Simulation summary

PBEsol run on alpha-quartz-type aluminum orthophosphate finished: volume = 13.2 Å³ per atom [experiment: volume 12.86 Å³/atom (diffraction)]
PBEsol run on wurtzite GaP in P63mc finished: volume = 20.6 Å³ per atom [experiment: GaP (F-43m): volume 20.24 Å³/atom (diffraction)]
PBEsol run on cesium sodium indium chloride in Fm-3m, #225 finished: volume = 28.8 Å³ per atom
TPSS run on SiC3 in P-4m2 finished: volume = 8.1 Å³ per atom
PBEsol run on MoCrSi2 in P2_1, #4, biaxial ε∥ = +0.8%, (100) plane finished: volume = 13.2 Å³ per atom
MACE-MPA-0 (machine-learned potential) run on Ta2Ru2NiCo3 in C2/m finished: volume = 13.2 Å³ per atom
MACE-MPA-0 (machine-learned potential) run on Zn2InAlO5 in P6_3/mmc, #194 finished: volume = 11.9 Å³ per atom
MACE-MPA-0 (machine-learned potential) run on Ga5AsSb4 in Imm2, #44, +1.5% strain applied along the [100] axis finished: volume = 28.8 Å³ per atom
PBE run on Ti5C2N3 in I4/mmm, #139, -1.5% strain applied along the [001] axis finished: volume = 9.7 Å³ per atom
RPBE run on GeSi4 in R-3m, #166 finished: volume = 21.7 Å³ per atom
PBE run on 3R-CaSi2 in R-3m finished: volume = 22.5 Å³ per atom [experiment: CaSi2 (P-3m1): volume 22.25 Å³/atom (diffraction)]
PET-MAD-S 1.6 (machine-learned potential) run on Mg3ZnCd2S3Se3 in Cm, #8, +1.5% strain applied along the [010] axis finished: volume = 24.8 Å³ per atom